Simulation summary

compound	space group	system	experiment	theory	remark	result
Mo1 Re1 S3 Se1	Pm, #6	two-dimensional structure, 1 ML	-	PBE+D3(BJ)	-	cleavage energy Ecl 0.58 J/m2
ordered Ge0.5Si0.5O2	Cmmm, #65	(010) slab, slab thickness = 9.2 Å	-	SevenNet-0 (machine-learned potential)	-	surface energy γ 1.02 J/m2
Au3 Pd1	I4/mmm, #139	-	-	PET-OMAD-S (machine-learned potential)	-	volume per atom 16.3 Å³/atom
Cd1 Ni1 Se2	R3m, #160	-	-	PET-OMat-S (machine-learned potential)	-	compression modulus 56 GPa
alpha-quartz germanium dioxide	P3221, #154	-	band gap 6.6 eV (hexagonal, quartz type)	PBE0@PBE	-	theoretical minimum vertical band gap 5.910 eV
Ge2 O8 Si1 Zr1	C2/m, #12	point defect Bi_Zr, site fraction 1/4	-	r2SCAN	-	net μ_spin per cell 1 Bohr magnetons; maximum local spin moment 0.144 Bohr magnetons
Ag2 La1	Imma, #74	(110) slab, slab thickness = 4.0 Å	-	r²SCAN+SOC	-	theoretical band gap 0.00 eV
Co2 Ir1 Ni4 Pt1 Si8	Pm, #6	-	-	WC	-	DOS near EF (about ±0.4 eV) 0.319 states/eV per atom
α-lithium oxide	-	(111) slab, slab thickness = 5.3 Å	-	revPBE	doubtful: it includes the strain energy of another functional's geometry	surface energy γ 0.42 J/m2
rutile-type zirconia	P42/mnm, #136	point defect N_O, site fraction 1/16	-	PBEsol	-	energy of substitution 5.45 eV
Nb1 O6 Sr2 Ti1	P4/mmm, #123	point defect V_O^0 (next to 2 Nb), 30-atom supercell, referenced to the pure elements	-	SevenNet-0 (machine-learned potential)	-	formation enthalpy 5.49 eV
Al2O3	R-3	Cd substituting for Al (site 2 of 3), 1 in 16	-	PBE	doubtful	energy of substitution 7.69 eV
rutile molybdenum dioxide	-	-	-	PBEsol	-	net spin moment 0.61 μB per atom
rock salt indium monotelluride	-	-	volume 29.22 Å³/atom (diffraction)	PBEsol	-	volume per atom 28.9 Å³/atom
Ga4TeSeS2	P3m1	Al substituting for Ga (site 4 of 4), 1 in 16	-	PET-OMat-S+D3(BJ) (machine-learned potential)	-	energy of substitution -0.48 eV
Hf1 Os1	Pm-3m, #221	(110) slab, slab thickness = 4.6 Å	-	PBE	doubtful	DOS near EF (about ±0.2 eV) 0.622 states/eV per atom
Ag1 F5 Li4	C2/m, #12	point defect V_Li^0 (5-fold site), 30-atom supercell	-	PBEsol	-	average outward displacement of the defect's nearest neighbors 0.151 Å; maximum atomic displacement in the host lattice 0.222 Å
Al1 As5 Ga5 P1	Pm, #6	point defect Zn_Ga (site 1 of 5), site fraction 1/10	-	PBE	doubtful	energy of substitution 0.71 eV
Hf1 N4 Ti2 Zr1	P-1, #2	vanadium substituting for titanium, site fraction 1/8	-	PBEsol	-	energy of substitution 1.60 eV
ordered Sn0.125Ge0.125Si0.75	P-42m, #111	point defect Sn_Si^0 (next to 1 Ge, 2 Si and 1 Sn), 32-atom supercell, referenced to the pure elements	-	SCAN	doubtful: it includes the strain energy of another functional's geometry	formation enthalpy 0.24 eV
ordered PbS0.5Te0.5	R-3m, #166	-	-	LDA	doubtful: it includes the strain energy of another functional's geometry	E_f -0.52 eV per atom
Fe2Si	I4/mmm	-	-	PBEsol	-	theoretical band gap 0.00 eV
Bi4 Sb2 Te9	-	two-dimensional structure	-	r²SCAN+D4	-	ionization energy 5.35 eV
Ga3AlAs4	Cm	(010) surface, 4.1 Å film	-	PBE	-	mean distance to the closest neighbouring atom 2.433 Å; slab thickness between the outermost nuclei 2.558 Å; min. internuclear distance 2.424 Å